Compound  Space group  observed  Method  Remark  B0 [GPa]
Al2PSb  P-4m2  -  SevenNet-l3i5 (machine-learned potential)  -  62
AlIn2As3  I-4m2  -  PET-OMAD-S (machine-learned potential)  -  58
Pd7Pt2Fe2Mn  Pmm2  -  PET-OMat-S (machine-learned potential)  -  157
LiAlPtSn  F-43m  -  LDA  -  114
CuCo2Ti  P3m1  -  MACE-MPA-0 (machine-learned potential)  -  138
Ba2ZrNbO6  P4/mmm  -  SevenNet-l3i5 (machine-learned potential)  -  150
InGaAsP  Pmm2  -  PBEsol  -  67
KIn2CP  P4mm  -  LDA  doubtful: it relaxed to a cell whose proportions differ from the given one's by over 8%  33
NbCuO3  R-3  -  SevenNet-0 (machine-learned potential)  -  59
Y2InGaN4  P2/m  -  LDA  -  184
RuBi2FeO6  R3  -  PET-OMat-S (machine-learned potential)  -  104
ZrSiS (zirconium silicon sulfide)  P4/nmm  bulk modulus = 141 GPa (tetragonal PbFCl-type, high-pressure synchrotron XRD)  r²SCAN  -  133